Calculated properties

GaAlB2Sb4 (No. 25) | DFT-PBE (remark: doubtful: it includes the strain energy of another functional's geometry) | formation energy 0.62 eV per atom
beta-Ge3N4 | RPBE (remark: doubtful: it includes the strain energy of another functional's geometry) | formation energy 0.16 eV per atom; vs experimental value: Ge3N4 (phase not stated): formation enthalpy = -65.3 kJ/mol (298 K)
MgZn2O3 (No. 156), P3m1 configuration, 33% heteroatomic pairs | MACE-MPA-0+D3(BJ) (machine-learned potential) | formation energy -2.00 eV per atom
Sn8SSe3Te4 (No. 12) | PET-MAD-S 1.6 (machine-learned potential) | formation energy -0.34 eV per atom
Cu2BiSb (No. 187) | PET-OMAD-S (machine-learned potential) | formation energy 0.04 eV per atom
Ge2Sb2STe4 (No. 8) | DFT-PBE | formation energy -0.07 eV per atom
Mo2Sn2S5Se3 (Cm) | PET-OMat-S (machine-learned potential) (remark: doubtful: it includes the strain energy of another functional's geometry) | formation energy -0.35 eV per atom
HfTa2Nb2N5 (No. 38) | r²SCAN+D3(BJ)-ATM (remark: doubtful: it includes the strain energy of another functional's geometry) | formation energy -1.29 eV per atom
SrLa (No. 166) | AM05 | formation energy 0.11 eV per atom
MgCoO2 (No. 26) | DFT-PBE (remark: not the ground state; doubtful: it includes the strain energy of another functional's geometry) | formation energy -1.53 eV per atom
Ta2GeC (P-4m2) | DFT-PBE | formation energy 0.29 eV per atom
Tl2TaNbO6 (P4/mmm) | DFT-PBEsol | formation energy -2.19 eV per atom
β-Si3N4 (No. 176), starting from the P63 structure | PET-OMat-S (machine-learned potential) | formation energy -1.16 eV per atom; vs experimental value: formation enthalpy = -828 kJ/mol (powder, 298.15 K, fluorine combustion calorimetry)
PtMo3Se5Te3 (No. 156) | DFT-PBE (remark: doubtful: it includes the strain energy of another functional's geometry) | formation energy -0.34 eV per atom
PdFePtNi (Pmmm) | SevenNet-l3i5 (machine-learned potential) | formation energy -0.14 eV per atom
ZrSiC2 (No. 186) | DFT-PBEsol | formation energy 0.00 eV per atom
Ta2W2Mo3 (No. 12) | DFT (r2SCAN) | formation energy -0.10 eV per atom
Ga2B2N3As (No. 25) | rSCAN (remark: doubtful: it includes the strain energy of another functional's geometry) | formation energy -0.27 eV per atom
Pb3STe2 (No. 65) | PET-OMat-S (machine-learned potential) | formation energy -0.41 eV per atom
Er2Mn2Ga3 (No. 62) | DFT-PBE | formation energy -0.32 eV per atom
HfNb2N3 (No. 139) | SevenNet-0 (machine-learned potential) | formation energy -1.30 eV per atom
Zr2Ti2CN3 (No. 166) | DFT (r2SCAN) | formation energy -1.73 eV per atom
GaInB2As4 (No. 123) | DFT (r2SCAN) | formation energy 0.77 eV per atom
gamma-GaSe (No. 160) | PBE+D3(BJ) | formation energy -0.56 eV per atom; vs experimental value: GaSe (phase not stated): formation enthalpy = -146.4 kJ/mol (298 K)